| compound | space group | case | measured | theory | V/N [Å³/atom] |
|---|---|---|---|---|---|
| KLiTe | P4/nmm | +1.5% biaxial strain in the (001) plane | unstrained KLiTe (P4/nmm): volume 30.12 Å³/atom (diffraction) | DFT (LDA) | 27.8 |